{"compound": "Bi2HgSn2F4", "space_group": "I4/mmm", "method": "DFT (r2SCAN)", "theoretical electronic band gap [eV]": 0.00}
{"compound": "Rb2Zn2O3", "space_group": "No. 55", "system": "gap: HSE06, wavelength: 589, thickness: 500", "method": "r²SCAN with independent particles and HSE06's gap, at long wavelengths", "independent-particle refractive index in the long-wavelength limit": 1.78, "long-wavelength birefringence in the independent-particle approximation": 0.130}
{"compound": "LiYCu4Te4", "space_group": "P2/m", "method": "r²SCAN+rVV10", "D_calc [g/cm³]": 6.50, "decomposition energy (negative if stable) [meV atom⁻¹]": 71, "cohesive energy [eV per atom]": 3.83}
{"compound": "Pb2TeI2", "space_group": "No. 156", "system": "carriers: electrons", "method": "PBEsol, with the gap widened to HSE06's", "electronic part of the relative permittivity after widening the bandgap to that of HSE06": 9.1, "static dielectric constant with the band gap corrected to the HSE06 value": 35.3}
{"compound": "Cs2CuNbTe4", "space_group": "No. 70", "method": "DFT (r2SCAN)", "ε_inf": 5.70}
{"compound": "ZrSn2O6", "space_group": "No. 65", "system": "temperature: 300, grain: 20", "method": "Boltzmann equation in r²SCAN", "direction-averaged lattice contribution to the thermal conductivity at 300 K from Boltzmann transport theory at the r2SCAN level [W/m-K]": 24.96, "κ_lat along the lowest-conductivity axis (T = 300 K, BTE, r²SCAN) [W/m-K]": 20.18, "ratio of κL in the most conductive direction to that in the least conductive at 300 K (Boltzmann transport, r²SCAN)": 1.65, "average frequency-normalised phonon linewidth at 300 K (Boltzmann transport, r2SCAN) [%]": 1.1, "r2SCAN BTE coherent share of κ_lat at 300 K [%]": 3, "κL (r2SCAN, T = 300 K, grain size 20 nm) [W/m-K]": 8.2}
{"compound": "perovskite-type CdGeO3", "measured": "CdGeO3 (C2/c): volume = 12.98 Å³/atom (diffraction)", "method": "DFT (r2SCAN)", "average volume per atom [Å^3/atom]": 10.3}
{"compound": "NaAlSiS4", "space_group": "No. 23", "method": "DFT (r2SCAN)", "heat of formation [eV per atom]": -1.16}
{"compound": "Sr3Sn2GeTe6", "space_group": "No. 6", "system": "gap: HSE06, wavelength: 589, thickness: 500", "method": "DFT (r2SCAN)", "theoretical Kane energy at the minimum direct band gap [eV]": 2.31}
{"compound": "Zr4BSe3", "space_group": "No. 160", "method": "linear response in PBEsol", "total EPC strength": 0.38}
{"compound": "NaCa2N", "space_group": "No. 63", "method": "DFT (r2SCAN)", "D_calc [g/cm³]": 1.80, "decomposition energy (negative if stable) [meV atom⁻¹]": 55, "cohesive energy [eV per atom]": 3.13, "D(EF) [per eV per atom]": 0.34}
{"compound": "Ge23Si4", "space_group": "No. 227", "system": "gap: HSE06, wavelength: 589, thickness: 500", "method": "an independent-particle absorption spectrum (r²SCAN+rVV10, shifted to HSE06's gap)", "theoretical energy of the absorption threshold above the fundamental gap [eV]": 0.27, "real part of the complex refractive index at 589 nm": 4.79, "birefringence at 589 nm": 0.000}
{"compound": "PdSb3As3P", "space_group": "Pm-3m", "method": "DFT-LDA", "heat of formation [eV per atom]": 0.06}
{"compound": "Li2HgBr4", "space_group": "No. 31", "method": "DFT (PBEsol)", "highest longitudinal piezoelectric stress constant [C/m2]": 0.28, "maximum longitudinal piezoelectric coefficient d33 [pC/N]": 21.0, "g33,max [mV m/N]": 296.1, "max. piezoelectric shear coefficient d_shear [pC/N]": 37.2, "dh [pC/N]": 2.8, "maximum thickness-mode coupling k_t² for longitudinal bulk acoustic waves [%]": 5.9}
{"compound": "Tl2Mo2O7", "space_group": "P-1", "method": "r²SCAN+rVV10", "average volume per atom [Å^3/atom]": 16.2}
{"compound": "SBr3Cl", "space_group": "No. 7", "method": "r²SCAN+rVV10", "theoretical electronic band gap [eV]": 1.92}